PBEsol gives ScAlP2 (space group P4/mmm) (remark: without LO-TO splitting) a highest zone-center phonon frequency of 348 cm-1.

PET-OMat-S (machine-learned potential) predicts that a nanosheet of HfSeTe (isotropic in-plane strain of +3.6%) (remark: without LO-TO splitting) has a highest zone-center phonon frequency of 185 cm-1.

r2SCAN+D4 predicts that CdHgS2 (space group R3m) (+1% uniaxial strain along [11-20]) (remark: without LO-TO splitting) has a highest zone-center phonon frequency of 294 cm-1.

Experimentally, In2S3 (beta, I41/amd) has a highest zone-centre phonon of 368 cm⁻¹ (300 K, Raman). PET-MAD-S 1.6 (machine-learned potential) predicts that corundum-type In₂S₃ (remark: without LO-TO splitting) has a highest zone-center phonon frequency of 345 cm-1.

SevenNet-0 (machine-learned potential) gives CaCH2Se3Cl (space group C2/m) (remark: without LO-TO splitting) a highest zone-center phonon frequency of 2091 cm-1.

rVV10 gives ordered PbS₀.₅Se₀.₅ (space group Pmmn) (at a pressure of 1.5 GPa) (remark: without LO-TO splitting) a highest zone-center phonon frequency of 187 cm-1.

r²SCAN gives B2 PtHf (remark: without LO-TO splitting) a highest zone-center phonon frequency of 102 cm-1.

In experiments on unstrained TeO2 (alpha-TeO2 tetragonal, P41212), the highest zone-centre phonon is 784 cm⁻¹ (single crystal, polarized Raman). PBEsol gives paratellurite (TeO₂) ([110] axis strained uniaxially by -3.6%) (remark: without LO-TO splitting) a highest zone-center phonon frequency of 733 cm-1.

When unstrained NaO (P-62m) is measured, the highest zone-centre phonon is 793 cm⁻¹ (powder, Raman spectroscopy). PBE gives NaO (space group Immm) (-2.4% (010) biaxial strain) (remark: without LO-TO splitting) a highest zone-center phonon frequency of 831 cm-1.

SevenNet-l3i5+D3(BJ) (machine-learned potential) predicts that ZrCaO₃ (space group P3m1) (-2% (0001) biaxial strain) (remark: without LO-TO splitting) has a highest zone-center phonon frequency of 616 cm-1.

PBEsol predicts that PbSnZnCl₆ (space group P312) (remark: without LO-TO splitting) has a highest zone-center phonon frequency of 261 cm-1.

Experimentally, unstrained ZnS (F-43m) has a highest zone-centre phonon of 276.9 cm⁻¹ (inelastic neutron scattering at room temperature). PET-OMat-S (machine-learned potential) gives zinc-blende ZnS (space group F-43m) (+1.5% biaxial strain in the (001) plane) (remark: without LO-TO splitting) a highest zone-center phonon frequency of 255 cm-1.

Experiment gives unstrained Sb2SeTe2 (rhombohedral tetradymite-type, R-3m) a highest zone-centre phonon of 168 cm⁻¹ (300 K, polarised micro-Raman). MACE-MPA-0+D3(BJ) (machine-learned potential) gives tetradymite-type Sb₂SeTe₂ (space group R3̄m) (+0.75% (0001) biaxial strain) (remark: without LO-TO splitting) a highest zone-center phonon frequency of 177 cm-1.

PBE gives ordered CdSe₀.₅Te₀.₅ (space group P3m1) (+3% (0001) biaxial strain) (remark: without LO-TO splitting) a highest zone-center phonon frequency of 162 cm-1.

PET-MAD-S 1.6 (machine-learned potential) gives Mg4S3Te (space group P3m1) (remark: without LO-TO splitting) a highest zone-center phonon frequency of 390 cm-1.

PBE predicts that SnGeSi14 (space group P-42m) (remark: without LO-TO splitting) has a highest zone-center phonon frequency of 483 cm-1.

Experiment gives unstrained BAs (zinc blende, F-43m) a highest zone-centre phonon of 697.7 cm⁻¹ (single crystal, Raman spectroscopy). PBEsol gives wurtzite BAs (space group P63mc) (+1.2% biaxial strain in the (0001) plane) (remark: without LO-TO splitting) a highest zone-center phonon frequency of 694 cm-1.

AM05 gives NiP (space group P63/mmc) (remark: without LO-TO splitting) a highest zone-center phonon frequency of 355 cm-1.

optB88-vdW gives SnZrSe₄ (space group P2/m) (remark: without LO-TO splitting) a highest zone-center phonon frequency of 231 cm-1.

In the lab, Ga2S3 (Cc) shows a highest zone-centre phonon of 411 cm⁻¹ (powder, infrared spectroscopy). PET-OMat-S (machine-learned potential) predicts that α′-Ga₂S₃ (space group Cc) (remark: without LO-TO splitting) has a highest zone-center phonon frequency of 388 cm-1.

Measurements on HgTe (zinc blende, F-43m) find a highest zone-centre phonon of 116 cm⁻¹ (film, 1.5 K, resonant Raman scattering). MACE-MPA-0 (machine-learned potential) gives HgTe (space group P3₂21) (remark: without LO-TO splitting) a highest zone-center phonon frequency of 166 cm-1.

PBE+D3(BJ) predicts that tetragonal PdBi₂ (remark: without LO-TO splitting) has a highest zone-center phonon frequency of 107 cm-1.

SevenNet-0 (machine-learned potential) gives Al₃HgLa (space group I4mm) (remark: without LO-TO splitting) a highest zone-center phonon frequency of 328 cm-1.

Experiment gives ScN (Fm-3m) a highest zone-centre phonon of 340.7 cm⁻¹ (film, spectroscopic ellipsometry). PBEsol predicts that h-ScN (remark: without LO-TO splitting) has a highest zone-center phonon frequency of 501 cm-1.